Calculated properties

Formula & Symmetry & Case & Method & Remark & Result & observed \\
\hline
Bi2Se3 & P-421c & - & r2SCAN meta-GGA & - & ρ 6.420 g cm⁻³; average nearest-neighbor distance 2.765 Å; unit cell dimension a 9.692 Å; lattice parameter c 7.212 Å; average first-shell bond length around the Se site 2.856 Å & Bi2Se3 (rhombohedral, R-3m): density 7.66 g/cm³ (293 K) \\
Co1 Ru1 Sc1 Zr1 & P4mm, tetragonal & - & HSE06 hybrid DFT & - & wavenumber of the lowest-lying optical phonon at the Brillouin zone centre (negative if imaginary) 130.0 cm⁻¹ & - \\
wurtzite-derived Mg2SbN3 & Cmc21 & -1.6% uniaxial strain along [001] & r2SCANh & - & calculated smallest valence-to-conduction band gap at the same k-point 2.631 eV & - \\
monoclinic ZnWO$_{4}$ & - & - & MACE-MPA-0+D3(BJ) (machine-learned potential) & - & volume 11.4 A^3/atom & volume 11.03 Å³/atom (diffraction) \\
Ba1 Bi2 Ca4 O2 & Pmm2, orthorhombic & - & MACE-MPA-0 (machine-learned potential) & - & volume 27.5 A^3/atom & - \\
In4NP2As & Amm2 & - & PET-OMAD-S (machine-learned potential) & - & elastic-constant Debye temperature T$_{D}$ 268.9 K & - \\
As2 Ba2 Mg2 O1 & I4/mmm, tetragonal & - & r2SCAN meta-GGA & - & formation enthalpy -1.63 eV atom⁻¹ & - \\
ZnMoN2 & P63/mmc & - & DFT (PBEsol) & - & C33 479.5 GPa; C44 61.46 GPa; polycrystalline Poisson's ratio ν (Hill average) 0.318; aggregate compressional wave velocity V$_{P}$ 7.247 km/s; polycrystalline shear wave velocity 3.744 km/s; elastic-constant Debye temperature T$_{D}$ 586.2 K & - \\
Ag1 Na1 O2 & C2/m, monoclinic & - & HSE06 hybrid DFT & - & unit cell dimension a 6.520 Å; b 2.964 Å; lattice parameter c 6.262 Å; ρ 5.127 g cm⁻³; average nearest-neighbor distance 2.101 Å; β angle of the conventional unit cell 119.3 degrees & - \\
S1 Sn1 Te1 & P$\bar{3}$m1, trigonal & - & HSE06 hybrid DFT & - & calculated bandgap energy 0.00 eV & - \\
KMg2Cd2P3 & R-3m & - & r2SCAN meta-GGA & without LO-TO splitting & highest optical phonon frequency at Γ 382 cm⁻¹ & - \\
Nb1 Te4 W1 & P2/m, monoclinic & - & r2SCAN+rVV10 & - & formation enthalpy -0.21 eV atom⁻¹ & - \\